formula	symmetry	measured	theory	V/N [Å^3/atom]
PtTi	P213	PtTi (Pm-3m): volume = 16.26 Å³/atom (diffraction)	EAM (force field)	16.6